First-principles data

| crystal | symmetry | case | functional | remark | result | measured |
|---|---|---|---|---|---|---|
| hexagonal NbB2 | - | - | PBEsol | doubtful | resistivity from phonons at 300 K (in the basal plane) 8.628 μΩ cm; resistivity from phonons at 300 K (along c) 8.399 μΩ cm; electron-phonon coupling constant λ 0.686 | resistivity = 12 μΩ cm (C32, hexagonal), resistivity = 32 μΩ cm (hexagonal), electron–phonon coupling constant = 0.36 (polycrystal, by McMillan's formula, McMillan formula from calorimetric Tc and Debye temperature) |
| Ti2InC (titanium indium carbide) | No. 194 | - | PBEsol | - | resistivity from phonons at 300 K (in the basal plane) 8.609 μΩ cm; resistivity from phonons at 300 K (along c) 40.06 μΩ cm; electron-phonon coupling constant λ 0.128; electrons' mean free path at 300 K 18.63 nm | resistivity = 20 μΩ cm (300 K), resistivity = 20 μΩ cm (polycrystal, 295 K) |
| Cu-Al compound CuAl | No. 187 | - | r²SCAN | - | resistivity from phonons at 300 K (in the basal plane) 7.480 μΩ cm; resistivity from phonons at 300 K (along c) 6.473 μΩ cm; electron-phonon coupling constant λ 0.225; electrons' mean free path at 300 K 21.71 nm | CuAl (C2/m): resistivity = 8.7 μΩ cm (295 K) |
| V | Im-3m | -0.5% biaxial strain in the (001) plane | r²SCAN | doubtful | resistivity from phonons at 300 K (in the basal plane) 29.29 μΩ cm; resistivity from phonons at 300 K (along c) 29.57 μΩ cm; electron-phonon coupling constant λ 1.833; electrons' mean free path at 300 K 1.376 nm | unstrained V (Im-3m): resistivity = 19.9 μΩ cm (295 K, residual resistivity subtracted), resistivity = 19.7 μΩ cm (polycrystal, 293 K, handbook value); unstrained V (bcc, Im-3m): electron–phonon coupling constant = 0.6 |
| fcc Pd | - | -1.2% uniaxial strain along [001] | PBEsol | - | resistivity from phonons at 300 K (in the basal plane) 8.088 μΩ cm; resistivity from phonons at 300 K (along c) 8.310 μΩ cm; electron-phonon coupling constant λ 0.344; electrons' mean free path at 300 K 7.570 nm | unstrained Pd (Fm-3m): resistivity = 10.8 μΩ cm (bulk value), resistivity = 11 μΩ cm (293 K) |
| hexagonal ReB2 | P63/mmc | -0.5% uniaxial strain along [0001] | PBEsol | - | resistivity from phonons at 300 K (in the basal plane) 11.88 μΩ cm; resistivity from phonons at 300 K (along c) 2.777 μΩ cm; electron-phonon coupling constant λ 0.216; electrons' mean free path at 300 K 18.58 nm | - |
| Na2Au | I4/mcm | - | PBEsol | - | resistivity from phonons at 300 K (in the basal plane) 10.06 μΩ cm; resistivity from phonons at 300 K (along c) 1.966 μΩ cm; electron-phonon coupling constant λ 0.193; electrons' mean free path at 300 K 33.95 nm | - |
| epsilon-HfH2 | I4/mmm | +0.8% biaxial strain in the (001) plane | PBEsol | - | resistivity from phonons at 300 K (in the basal plane) 10.93 μΩ cm; resistivity from phonons at 300 K (along c) 10.96 μΩ cm; electron-phonon coupling constant λ 0.188; electrons' mean free path at 300 K 18.76 nm | - |
| Ba | Im-3m | +2.4% uniaxial strain along [111], other dimensions held | r²SCAN | - | resistivity from phonons at 300 K (in the basal plane) 26.21 μΩ cm; resistivity from phonons at 300 K (along c) 23.64 μΩ cm; electron-phonon coupling constant λ 0.212; electrons' mean free path at 300 K 14.52 nm | unstrained Ba (bcc, Im-3m): resistivity = 35.9 μΩ cm (293 K), resistivity = 36 μΩ cm (273 K) |
| HfTiN2 | P4/mmm | 1 + 1 superlattice | PBEsol | doubtful | resistivity from phonons at 300 K (in the basal plane) 20.59 μΩ cm; resistivity from phonons at 300 K (along c) 16.80 μΩ cm; electron-phonon coupling constant λ 0.877 | - |
| Li | Im-3m | -2.25% biaxial strain in the (111) plane, other dimensions held | PBEsol | doubtful: differences from other cells or methods may come from unequal k-meshes, smearings or other settings | resistivity from phonons at 300 K (in the basal plane) 11.39 μΩ cm; resistivity from phonons at 300 K (along c) 12.36 μΩ cm; electron-phonon coupling constant λ 0.501; electrons' mean free path at 300 K 10.92 nm | unstrained Li (Im-3m): resistivity = 8.55 μΩ cm (273 K, conductivity); unstrained Li (phase not stated): electron–phonon coupling constant = 0.41 (empirical, from tunnelling, Tc and specific heat) |
| Nb2CAs MAX phase | P63/mmc | - | PBEsol | - | resistivity from phonons at 300 K (in the basal plane) 18.94 μΩ cm; resistivity from phonons at 300 K (along c) 14.27 μΩ cm; electron-phonon coupling constant λ 0.422; electrons' mean free path at 300 K 7.619 nm | resistivity = 130 μΩ cm (211 MAX phase, 300 K) |
| hcp Sr | No. 194 | - | r²SCAN | - | resistivity from phonons at 300 K (in the basal plane) 12.72 μΩ cm; electron-phonon coupling constant λ 0.082; electrons' mean free path at 300 K 27.95 nm | Sr (fcc, Fm-3m): resistivity = 13.4 μΩ cm (293 K) |
| Ti2AlC MAX phase | - | -1.5% biaxial strain in the (0001) plane | PBEsol | - | resistivity from phonons at 300 K (in the basal plane) 8.340 μΩ cm; resistivity from phonons at 300 K (along c) 33.12 μΩ cm; electron-phonon coupling constant λ 0.154; electrons' mean free path at 300 K 15.85 nm | unstrained Ti2AlC (P63/mmc): resistivity = 22.6 μΩ cm (298 K, electrical conductivity), resistivity = 39 μΩ cm (300 K) |
| ordered Zr0.5Hf0.5C | No. 187 | - | r²SCAN | - | resistivity from phonons at 300 K (in the basal plane) 18.53 μΩ cm; resistivity from phonons at 300 K (along c) 13.24 μΩ cm; electron-phonon coupling constant λ 0.273; electrons' mean free path at 300 K 14.89 nm | - |
| NiAs-type PdSb | - | +3% biaxial strain in the (0001) plane, other dimensions held | PBEsol | - | resistivity from phonons at 300 K (in the basal plane) 16.36 μΩ cm; resistivity from phonons at 300 K (along c) 20.28 μΩ cm; electron-phonon coupling constant λ 0.629; electrons' mean free path at 300 K 6.445 nm | - |
| Ru-Ti compound Ru2Ti3 | No. 139 | on the lattice of Ru2Al3 | PBEsol | - | resistivity from phonons at 300 K (in the basal plane) 7.318 μΩ cm; resistivity from phonons at 300 K (along c) 26.18 μΩ cm; electron-phonon coupling constant λ 0.186; electrons' mean free path at 300 K 13.12 nm | - |
| Ni3Sn-type Ni3Zr | - | - | PBEsol | - | resistivity from phonons at 300 K (in the basal plane) 25.15 μΩ cm; resistivity from phonons at 300 K (along c) 15.54 μΩ cm; electron-phonon coupling constant λ 0.145; electrons' mean free path at 300 K 40.77 nm | - |
| TiRhAl2 | P3m1 | on the lattice of TiAgAl2 | r²SCAN | doubtful | resistivity from phonons at 300 K (in the basal plane) 114.6 μΩ cm; resistivity from phonons at 300 K (along c) 302.5 μΩ cm; electron-phonon coupling constant λ 2.013; electrons' mean free path at 300 K 0.939 nm | - |
| beta-LiAl | - | +3% uniaxial strain along [111] | PBEsol | - | resistivity from phonons at 300 K (in the basal plane) 31.96 μΩ cm; resistivity from phonons at 300 K (along c) 25.15 μΩ cm; electron-phonon coupling constant λ 0.277; electrons' mean free path at 300 K 14.16 nm | unstrained LiAl (Fd-3m): resistivity = 21 μΩ cm (295 K), resistivity = 27 μΩ cm (295 K) |
| LuAuGe | P63mc | at 12 GPa | PBEsol | doubtful | resistivity from phonons at 300 K (in the basal plane) 41.26 μΩ cm; resistivity from phonons at 300 K (along c) 100.8 μΩ cm; electron-phonon coupling constant λ 0.178; electrons' mean free path at 300 K 20.34 nm | LuAuGe (P63mc) at ambient pressure: resistivity = 90 μΩ cm (polycrystal, 300 K) |
| TaTiC2 (tantalum titanium carbide) | No. 160 | - | r²SCAN | - | resistivity from phonons at 300 K (in the basal plane) 22.54 μΩ cm; resistivity from phonons at 300 K (along c) 18.45 μΩ cm; electron-phonon coupling constant λ 0.419; electrons' mean free path at 300 K 7.463 nm | - |
| B1 TiC | - | +1.6% biaxial strain in the (001) plane, other dimensions held | r²SCAN | - | resistivity from phonons at 300 K (in the basal plane) 14.19 μΩ cm; resistivity from phonons at 300 K (along c) 13.08 μΩ cm; electron-phonon coupling constant λ 0.223; electrons' mean free path at 300 K 19.72 nm | unstrained TiC (NaCl type, Fm-3m): resistivity = 59.5 μΩ cm; unstrained TiC (cubic, Fm-3m): resistivity = 52.5 μΩ cm |
| Zr2TaC3 (zirconium tantalum carbide) | No. 164 | - | PBEsol | - | resistivity from phonons at 300 K (in the basal plane) 20.14 μΩ cm; resistivity from phonons at 300 K (along c) 17.38 μΩ cm; electron-phonon coupling constant λ 0.466; electrons' mean free path at 300 K 7.219 nm | - |